Simulation summary

BiCu2LaO2Se2 (No. 99) by MS-B86bl -> computed largest spacing between adjacent energy levels near the Fermi level 0.228 eV, computed E_LUMO − E_HOMO 0.228 eV
ordered Ba0.5Sr0.25Ca0.25 (No. 216) by OFR2 (remark: doubtful) -> average electron speed at the Fermi level 1.961 10⁵ m/s
AtBa2N2(010) slab (No. 15), 6.6 Å thick by DFT-PBEsol -> electronic density of states near the Fermi level (within about 0.2 eV) 0.352 states/eV per atom
ZnN4H8Cl2 (C2/m), S substituting for Cl, 1 in 6 by DFT-PBEsol -> substitution energy E_sub 3.07 eV
LN-type O3TiZn, Mn substituting for Zn, dopant: Mn, 25% by DFT-HSE06 -> computed largest spacing between adjacent energy levels near the Fermi level 3.015 eV, computed E_LUMO − E_HOMO 3.015 eV, net μ_spin per cell 5 Bohr magnetons, largest local magnetic moment (spin contribution) 4.526 Bohr magnetons; vs experimental value: undoped O3TiZn (R-3): band gap 3.06 eV
AgCaGe2(010) slab (No. 11), 8.5 Å thick by r2SCAN+SOC -> electronic density of states near the Fermi level (within about 0.2 eV) 0.434 states/eV per atom
Ge4NiPd2(11-20) slab (No. 166), 5.8 Å thick by DFT-PBEsol -> workfunction 4.70 eV
Ge2O8TiZr (No. 3), Si substituting for Ge (site 1 of 2), 1/4 substitution by PET-OMat-S (machine-learned potential) -> substitution energy E_sub -2.82 eV
Ca4Sr3Zn(110) slab (No. 123), 13.7 Å thick by DFT-r2SCAN -> mean nearest-neighbor separation 3.663 Å, separation of the film's two opposite outermost atomic planes 11.96 Å, shortest interatomic contact 3.081 Å
K3NaNb4O12 (No. 229) by DFT-HSE06 -> calculated density 4.678 g/cm^3, mean nearest-neighbor separation 2.148 Å, cell length a 7.935 Å, average distance from K to its 12 nearest neighbors 2.810 Å, average distance from Na to its 12 nearest neighbors 2.793 Å
CdNa2Se4Si(100) slab (No. 82), 6.7 Å thick by HSEsol -> valence band maximum below the vacuum level 6.15 eV
TaMoAs2 (P-3m1), Nb substituting for Mo, 1 in 9 by r2SCAN+SOC -> electronic density of states near the Fermi level (within about 0.4 eV) 0.423 states/eV per atom
ordered Si0.5Ge0.125Sn0.375 (No. 35), neutral vacant Si site (next to 1 Ge, 2 Si and 1 Sn), 32-atom simulation cell, with respect to the elemental phases by PET-OMat-S (machine-learned potential) -> E_f 0.99 eV
Ca2MnO16Re3 (No. 8) by GAM (remark: doubtful: it includes the strain energy of another functional's geometry) -> formation enthalpy -1.62 eV/atom
SiC2N4 (Pn-3m), Au substituting for Si, 1 in 8 by DFT-HSE06 -> computed largest spacing between adjacent energy levels near the Fermi level 4.332 eV, net μ_spin per cell 3 Bohr magnetons, largest local magnetic moment (spin contribution) 0.864 Bohr magnetons
AlGa2Mn3(100) slab (No. 65), 3.8 Å thick by DFT-PBEsol -> surface energy γ 1.90 J/m²
antifluorite Li2O by HSE06+BSE -> ground-state direct-exciton binding energy 0.880 eV, index of refraction at 589 nm (excitons included) 1.755; vs experimental value: refractive index 1.644 (at 589 nm, handbook value)
NiSi5Zr6 (No. 2), distant pair by DFT-HSE06 (remark: doubtful: it includes the strain energy of another functional's geometry) -> E_int of the pair (< 0 for attraction) 0.170 eV
CuF6Pd (No. 148), Ni substituting for Cu, 1/4 substitution by DFT-PBEsol -> electronic density of states near the Fermi level (within about 0.4 eV) 0.346 states/eV per atom, spin polarisation of the electronic states near the Fermi level -85.08 %, net μ_spin per cell 5 Bohr magnetons, largest local magnetic moment (spin contribution) 1.593 Bohr magnetons
AlCoCu4Pt (No. 6) by DFT-PBEsol -> net magnetization 0.22 μB/atom
Ni4Pt4Ru4TaTi3 (No. 71) by MACE-MPA-0 (machine-learned potential) -> Hill-averaged shear modulus GH 114.5 GPa, Hill-averaged Young's modulus 294.6 GPa, maximum phonon frequency at Γ (simulation cell) 234.1 cm^-1, alloy formation enthalpy from the Pmmm parent compounds TaRuNiPt and TiRuNiPt -5.328 meV atom⁻¹, Poisson's ratio (Voigt–Reuss–Hill average) 0.287, speed of sound (longitudinal, polycrystalline) 5.441 km/s
Ba3CaMg (Cmcm) by DFT-PBEsol -> elastic Debye temperature θD 122.9 K
C4NbTa4 (No. 87) by PET-OMat-S (machine-learned potential) -> bulk modulus K 277 GPa
CrV(110) slab (No. 74), 5.8 Å thick by DFT (LDA) (remark: doubtful: it includes the strain energy of another functional's geometry) -> surface energy γ 3.87 J/m²
Mo2NbW3(110) slab (No. 74), 6.1 Å thick by rev-vdW-DF2 (remark: doubtful: it includes the strain energy of another functional's geometry) -> surface energy γ 3.74 J/m²
SrWO4 (C2/c) by evGW0@r2SCAN -> computed largest spacing between adjacent energy levels near the Fermi level 7.308 eV, computed E_LUMO − E_HOMO 7.308 eV
BaSrCu2S2F2 (P4mm), neutral Cu vacancy, 32-atom cell by DFT-r2SCAN -> average outward breathing displacement of the defect's nearest neighbours 0.032 Å, max. displacement of host atoms 0.109 Å
Al4Fe5W(101) slab (No. 123), 11.3 Å thick by DFT-PBEsol -> electronic density of states near the Fermi level (within about 0.2 eV) 0.857 states/eV per atom, spin polarisation of the electronic states near the Fermi level -30.86 %, largest local magnetic moment (spin contribution) 2.659 Bohr magnetons
LaRh2Ti2 (No. 139), neutral vacant Ti site, 25-atom simulation cell, with respect to the elemental phases by DFT-r2SCAN -> E_f 2.32 eV
FeLa2LiO6 (No. 148), S substituting for O, 1/24 substitution by DFT-PBEsol (remark: not the ground state) -> net μ_spin per cell 12 Bohr magnetons, largest local magnetic moment (spin contribution) 2.226 Bohr magnetons
BaIn3Pt(100) slab (No. 129), 7.2 Å thick by r2SCAN+SOC (remark: doubtful: it includes the strain energy of another functional's geometry) -> surface energy γ 0.75 J/m²
LaMgSn (No. 194), Al substituting for Sn, 1/12 substitution by optB88-vdW -> electronic density of states near the Fermi level (within about 0.4 eV) 0.391 states/eV per atom